Calculated properties

AgCu<sub>2</sub>Mg, (100)-oriented slab, ~10 Å slab cut parallel to {110} of the tetragonal parent structure, with Pd occupying the outermost Ag sites; DFT (PBEsol); calculated band gap: 0.00 eV
trigonal Rh<sub>3</sub>SbZn<sub>2</sub> (P-3m1, #164); hybrid DFT (HSE06); calculated band gap: 0.00 eV
double perovskite In<sub>2</sub>MnNiO<sub>6</sub> (010) surface, 8.0 Å thick film; DFT (PBEsol); calculated band gap: 0.32 eV
rhombohedral GaHgSbTe (11-20) surface (R3m, #160), 8.9 Å thick film; r2SCAN+D3(BJ); calculated band gap: 0.98 eV
cubic AgAuGaSc (110) surface (F-43m, #216), 9.2 Å thick film; vdW-DF; calculated band gap: 0.00 eV
rhombohedral Nb<sub>3</sub>Te<sub>8</sub>V (R-3m, #166), nanosheet, layer count 3; PBEsol+DMFT (remark: not the ground state); calculated band gap: 0.00 eV
chalcopyrite AgAlTe<sub>2</sub>; DD-r2SCANH; calculated band gap: 2.26 eV [lab value: band gap = 2.27 eV (chalcopyrite, 300 K)]
Ti5Ru3 (P4/mmm), (110) surface, 8.6 Å film; DFT (LDA); calculated band gap: 0.00 eV
rhombohedral Ag<sub>2</sub>Cl<sub>6</sub>MnPb (11-20) surface (R-3, #148), 13.3 Å thick film; BEEF-vdW; calculated band gap: 2.14 eV
orthorhombic Mn (010) surface (Cmcm, #63), 13.7 Å thick film; hybrid DFT (HSE06); calculated band gap: 0.00 eV [lab value: bulk Mn (P4132): band gap = 0 eV (a metal, no gap)]
tetragonal Ba<sub>2</sub>S<sub>2</sub>Se<sub>2</sub>Ta (100) surface (I4/mmm, #139), 4.8 Å thick film; HSEsol; calculated band gap: 0.00 eV
orthorhombic BiCuS<sub>2</sub>SeSr (Cmcm, #63); hybrid DFT (HSE06); calculated band gap: 2.20 eV
orthorhombic IrPt<sub>2</sub>Rh (F222, #22); DFT (PBEsol); calculated band gap: 0.00 eV
orthorhombic FeN<sub>2</sub> (Pnnm, #58); TM; calculated band gap: 0.00 eV
trigonal CaF<sub>6</sub>GaLi (P312, #149); optB88-vdW; calculated band gap: 6.31 eV
cubic AlFeHfPt (F-43m, #216); DFT (r2SCAN); calculated band gap: 0.00 eV
hexagonal BaCu<sub>2</sub>Mg (P6<sub>3</sub>/mmc, #194); DFT (PBEsol); calculated band gap: 0.00 eV
orthorhombic AsNa<sub>3</sub>S<sub>4</sub> (Pmn2<sub>1</sub>, #31); DFT (LDA); calculated band gap: 2.05 eV
orthorhombic NiPTa (100) surface (Pnma, #62), 6.0 Å thick film; PBEsol+DMFT; calculated band gap: 0.00 eV
perovskite SrHfS3 (Pnma), (100) surface, 3.5 Å film; r2SCAN+D3(BJ)+SOC; calculated band gap: 0.84 eV
MnTa, (110)-oriented slab, thickness: approx. 13 Å; HSE12; calculated band gap: 0.00 eV
rhombohedral Ga<sub>4</sub>HgP<sub>4</sub>Se (11-20) surface (R3m, #160), 3.9 Å thick film; HISS+SOC; calculated band gap: 2.60 eV
Nb<sub>8</sub>Pd, (001)-oriented slab, slab thickness ca. 14 Å, Miller indices {110} referred to the underlying cubic lattice; hybrid DFT (HSE06); calculated band gap: 0.00 eV
orthorhombic AlGa<sub>2</sub>Ni<sub>6</sub>Y<sub>6</sub> (Immm, #71); DFT (PBEsol); calculated band gap: 0.00 eV